Calculated properties

We ran DFT-HSE06 on rhombohedral FeCoPtNi in R3m, no. 160 and found that its magnetic moment is 1.57 μ_B/atom. As measured, FeCoPtNi (alloy, Fm-3m) has a saturation moment per atom of 1.452 μB (50 K, isothermal magnetization).
When orthorhombic La2YIrO7 in Ama2, no. 40 is calculated with r2SCAN+rVV10, the magnetic moment is 0.18 μ_B/atom.
When hexagonal Y6MnAs2(10-10) surface in P-62m, no. 189 (20.2 Å thick film) is calculated with DFT-r2SCAN, the magnetic moment is 0.07 μ_B/atom.
When orthorhombic CrMo3Fe2 in Amm2, no. 38 is calculated with DFT-r2SCAN (remark: doubtful), the magnetic moment is 0.66 μ_B/atom.
When the (101) surface of FeSn4 in P4/mcc (8.5 Å film) is calculated with DFT-PBEsol, the magnetic moment is 0.30 μ_B/atom.
When tetragonal UIr2Si2(100) surface in P4/nmm, no. 129 (8.1 Å thick film) is calculated with DFT-PBEsol (remark: not the ground state), the magnetic moment is 0.32 μ_B/atom.
We ran DFT-PBEsol on orthorhombic Cr5Al6 in Immm, no. 71 (remark: not the ground state) and found that its magnetic moment is 1.12 μ_B/atom.
We ran DFT-r2SCAN on rhombohedral WCo(10-10) surface in R-3m, no. 166 (4.6 Å thick film) and found that its magnetic moment is 0.47 μ_B/atom.
We ran SCAN+rVV10 on orthorhombic VFe3 in Fmmm, no. 69 (remark: doubtful) and found that its magnetic moment is 1.44 μ_B/atom.
When a (100) slab of orthorhombic MnAl (manganese aluminum) in Pmma, no. 51 (14.9 Å thick film) is calculated with DFT-r2SCAN, the magnetic moment is 1.53 μ_B/atom.
We ran DFT-PBEsol on a (0001) film of Pd3Ni (about 9 Å thick, with Pt for the outermost Pd) and found that its magnetic moment is 0.46 μ_B/atom.
We ran DFT-HSE06 on tetragonal LaFeSn3(100) surface in I4mm, no. 107 (7.0 Å thick film) and found that its magnetic moment is 0.52 μ_B/atom.